Computed values

[DFT-PBE] Be3HgS4 (P3m1, trigonal) (remark: doubtful): ε∞ (isotropic average) = 6.377, orientationally averaged refractive index in the long-wavelength limit = 2.525
[DFT-PBEsol] RbLaO2 (R-3m, rhombohedral), at 10 GPa: atomic volume = 20.0 Å3/atom; vs measured: RbLaO2 (R-3m) at ambient pressure: volume 19.82 Å³/atom (diffraction)